cadmium tin arsenide (Cd4SnAs4) in P-43m, no. 215; r2SCAN+rVV10; bulk modulus 54 GPa
tungsten iron silicide (WFeSi2) in Pbam, no. 55; r2SCAN; volume 12.3 Å³/atom
sodium lanthanum osmium oxide (NaLa2Os3O11) in Pn-3, no. 201; r2SCAN; bulk modulus 138 GPa
YThCo2Sn2 intermetallic in P4/nmm, no. 129; r2SCAN; calculated band gap 0.00 eV
VAs2O6 in P21, no. 4; r2SCAN+U; density 4.10 g/cm³; energy above competing phases 1 meV/atom
lacunar spinel V4GaS8 in F-43m, no. 216; r2SCAN; calculated band gap 0.00 eV [experimental value: band gap = 0.2 eV (single crystal, 300 K, extrapolation of the optical conductivity edge)]
strontium ruthenium oxide (Sr3RuO5) in C2/c, no. 15; HSE06; formation energy -2.29 eV/atom
strontium zinc nickel oxide (SrZnNiO3) in C2/m, no. 12; r2SCAN+U; magnetic moment 0.00 μB/atom
francium mercury antimonide (FrHgSb) in P63/mmc, no. 194; r2SCAN+rVV10; volume 40.7 Å³/atom
zirconium cobalt gallium silicide (Zr3Co3GaSi2) in P-62m, no. 189, (11-21) surface; r2SCAN; surface energy 2.00 J/m2
NbV4CrAu2 intermetallic in P-4m2, no. 115, (112) surface; r2SCAN; surface energy 2.18 J/m2
TaRe2C2 in R-3m; r2SCAN; volume 11.5 Å³/atom
MnP-type FeAs; r2SCAN+rVV10; density 7.88 g/cm³; cohesive energy 4.13 eV/atom; states at Fermi level 0.076 per eV per atom [experimental value: density = 7.83 g/cm³ (298 K)]
iron fluoride (Fe2F7) in Imma, no. 74; r2SCAN+U; largest atomic moment 4.10 μB; magnetisation 0.09 T; lead of parallel spins over the best other order -52 meV per magnetic atom
manganese silicide (MnSi) in P4/mmm, no. 123, (111) surface; r2SCAN; surface energy 1.33 J/m2
MgSrPF in Cmcm, no. 63; r2SCAN; volume 22.9 Å³/atom
NbAuSbTe4 in Cmc21, no. 36; r2SCAN+rVV10; formation energy -0.26 eV/atom
P8O17 in P21/m; HSE06; calculated band gap 5.98 eV
Cr2GeTe3 in P21/m, no. 11; r2SCAN+rVV10 (remark: the magnetic order is undecided); magnetic moment 0.38 μB/atom
VRu2AlSr2O10 in C2, no. 5; a test of r2SCAN's magnetic order (no splitting calculated); mean altermagnetic splitting in HSE06 0.000 eV
cesium copper fluoride (Cs2CuF6) in I4/mmm, no. 139; r2SCAN; volume 19.8 Å³/atom [experimental value: Cs2CuF6 (Fm-3m): volume = 19.41 Å³/atom (diffraction)]
Ti5Cu8Ga3 intermetallic in Pmmm, no. 47; r2SCAN; formation energy -0.21 eV/atom
lithium vanadium fluoride (LiV2F6) in P321, no. 150; r2SCAN+U; bulk modulus 78 GPa
lead fluoride (PbF2) in P42/mnm, no. 136; r2SCAN; volume 20.4 Å³/atom [experimental value: PbF2 (Fm-3m): volume = 18.02 Å³/atom (diffraction)]